First-principles data

| Formula | Space group | System | Functional | Remark | Result | experiment |
|---|---|---|---|---|---|---|
| monoclinic Mg$_{2}$Cd$_{2}$Se$_{3}$Te | Cm, monoclinic | (001) biaxial strain, ε = -1.2% | HSE06@PBE | - | calculated energy gap 1.70 eV | - |
| Ba2SnO4 | Pnma | - | vdW-DF-cx | doubtful: it includes the strain energy of another functional's geometry | formation energy -2.53 eV per atom | - |
| Ba2HfPbO6 | P4/mmm | -1.2% uniaxial strain along [001] | DFT-PBE | doubtful | hole eff. mass (directional harmonic avg.) 1.551 m₀ | - |
| Sc2AlGa2N5 | R3m | - | PET-OMat-S (machine-learned potential) | - | elastic constant C$_{44}$ 87.69 GPa; Poisson's ratio ν$_{H}$ in the Hill approximation 0.274; polycrystalline longitudinal elastic wave velocity v$_{l}$ 8.028 km s⁻¹; isotropic aggregate V$_{S}$ 4.480 km s⁻¹; Debye temperature derived from elastic moduli 684.2 K | - |
| rock-salt AgCl | Fm-3m | - | PET-MAD-S 1.6 (machine-learned potential) | - | cell volume per atom 21.5 A^3/atom | volume = 21.33 Å³/atom (diffraction) |
| cubic ordered InSb$_{0.25}$As$_{0.75}$ | P-43m, cubic | - | DFT-PBEsol | doubtful: the k-mesh, or the interpolation on it, may be too coarse | G$_{Hill}$ 16.58 GPa; Young's modulus (Voigt–Reuss–Hill average) 44.95 GPa; elastic constant C$_{11}$ 68.24 GPa; elastic constant C$_{12}$ 43.45 GPa; elastic constant C$_{44}$ 20.15 GPa; Poisson's ratio ν$_{H}$ in the Hill approximation 0.355 | - |
| B1 InN | - | +0.75% shear deformation between [110] and [001] | DFT-PBEsol | - | electronic density of states at the Fermi level N(E$_{F}$) 0.004 states/eV per atom; strain energy per atom 0.274 meV per atom; shear stress component 0.936 GPa | - |
| trigonal Ga$_{5}$AlN$_{6}$ | P31m, trigonal | (0001) biaxial strain, ε = +3% | GFN1-xTB (tight binding) | - | cell volume per atom 13.4 A^3/atom | - |